DFT results

We ran PBEsol on trigonal ordered Ta0.5Nb0.5N (P-3m1, No. 164) and found that its theoretical band gap is 0.00 eV. When cubic HfZrCaPbO6 (F-43m, No. 216) is calculated with r²SCAN, the theoretical band gap is 3.54 eV. When litharge (PbO) ((001)-plane biaxial strain: -1.5%) is calculated with HSE06@PBE, the theoretical band gap is 1.83 eV. As measured, unstrained PbO (litharge (α, tetragonal), P4/nmm) has a band gap of 1.9 eV. We ran HSE06 on trigonal ordered In0.75Ga0.25N (P3m1, No. 156) (+1.6% [0001] uniaxial strain) and found that its theoretical band gap is 0.75 eV. When monoclinic CuBr2 (C2/m, No. 12) ((001)-plane biaxial strain: +0.8%) is calculated with LDA, the theoretical band gap is 0.00 eV. When CuSe3 (P4/mmm) is calculated with r2SCAN+D3(BJ), the theoretical band gap is 0.00 eV. We ran SCAN on rhombohedral Sn2AgIrHf2 (R3m, No. 160) (under uniaxial strain of +1.6% in the [1-100] direction, other dimensions fixed) and found that its theoretical band gap is 0.87 eV. We ran LDA on B2NP (Pmm2) (at 1.5 GPa) (remark: doubtful: the gap is so narrow that the bands may be crossed or inverted) and found that its theoretical band gap is 0.13 eV. When tetragonal ordered Hf0.5Ti0.5O2 (P-4m2, No. 115) is calculated with GW (G0W0 from LDA), the theoretical band gap is 3.95 eV. Measurements on Hf0.5Ti0.5O2 (orthorhombic, Pbcn) find an optical gap of 3.42 eV (nanostructure, nanocrystalline sputtered film, allowed indirect transition, optical transmission). We ran HSE06@PBE on TlGaSeTe (Fmmm) (-1.6% uniaxial strain along [100]) (remark: doubtful: the k-points may have missed a band edge, or a crossing of bands) and found that its theoretical band gap is 0.61 eV. We ran PBEsol on wurtzite ZnS (P6_3mc, No. 186) and found that its theoretical band gap is 2.15 eV. Measurements on it find a band gap of 3.91 eV (2H, 2 K, gap at Gamma). When monoclinic CuCoZr2 (Pm, No. 6) (-1.5% [001] uniaxial strain) is calculated with r²SCAN, the theoretical band gap is 0.00 eV. When rhombohedral NbYCS (R3m, No. 160) is calculated with PBEsol, the theoretical band gap is 0.00 eV. We ran GW (G0W0 from PBE) on Mo2SSe3 (P3m1) (+3% biaxial strain in the (0001) plane) (remark: doubtful: the result may have an error that comes from the set-up or the analysis) and found that its theoretical band gap is 1.03 eV. When trigonal ordered GaSe0.625S0.375 (P3m1, No. 156) is calculated with HSE06@PBE, the theoretical band gap is 1.61 eV. We ran AM05 on cubic Ti2CaSrO6 (Fm-3m, No. 225) and found that its theoretical band gap is 1.84 eV. When CuPt-ordered GaP0.5As0.5 (R3m-type order, 50% pairs of dissimilar atoms) is calculated with HSE06, the theoretical band gap is 1.63 eV. When GaP0.5As0.5 (alloy, F-43m) is measured, the band gap is 2.05 eV. When trigonal MoWSeTe3 (P3m1, No. 156) (P = 3 GPa) is calculated with GW (G0W0 from PBE) (remark: doubtful), the theoretical band gap is 0.80 eV. We ran PW91 on monoclinic InYSc4N6 (Pm, No. 6) and found that its theoretical band gap is 0.53 eV. We ran HSE06 on tetragonal ordered Hf0.25Ti0.75O2 (P-42m, No. 111) (cell parameters taken from HfZr3O8) and found that its theoretical band gap is 3.47 eV. We ran PBEsol on tetragonal VNb2TaO10 (P4mm, No. 99) and found that its theoretical band gap is 0.19 eV. When Sb2AlP2As (P3m1) is calculated with HSE03, the theoretical band gap is 0.57 eV. When monoclinic AlGaInP3 (Cm, No. 8) ((100)-plane biaxial strain: -0.8%) is calculated with PBEsol, the theoretical band gap is 1.31 eV. When hexagonal Nb4C3Al (P6_3/mmc, No. 194) is calculated with PBE, the theoretical band gap is 0.00 eV. As measured, Nb4C3Al (P63/mmc) has a band gap of 0 eV (Ti4AlN3 type, metallic, no gap). When chalcopyrite MgSiN2 (I-42d, No. 122) (-0.5% [001] uniaxial strain) is calculated with PBEsol, the theoretical band gap is 3.39 eV. Experiment gives unstrained MgSiN2 (wurtzite-type superstructure, orthorhombic, Pna21) a band gap of 5.6 eV (powder, X-ray absorption and emission spectroscopy). We ran LDA on KLiNb2O6 (R3) and found that its theoretical band gap is 3.95 eV. We ran LDA on tetragonal VTaO4 (P-42_1m, No. 113) (spin-paired calculation) and found that its theoretical band gap is 0.00 eV. When rhombohedral NbTaNa2O6 (R-3, No. 148) is calculated with HSE06@PBE, the theoretical band gap is 4.23 eV. We ran HSE06@PBE on trigonal ordered WSe1.25Te0.75 (P3m1, No. 156) and found that its theoretical band gap is 0.91 eV. When monoclinic Nb2S5 (C2, No. 5) is calculated with HSE06, the theoretical band gap is 1.17 eV. When trigonal AuGa3In2As6 (P3m1, No. 156) is calculated with PBE+D3(BJ), the theoretical band gap is 0.00 eV. When monoclinic GeSi2N4 (Pm, No. 6) ((001)-plane biaxial strain: +3%, cell clamped out of plane) is calculated with HSE06@PBE, the theoretical band gap is 4.52 eV.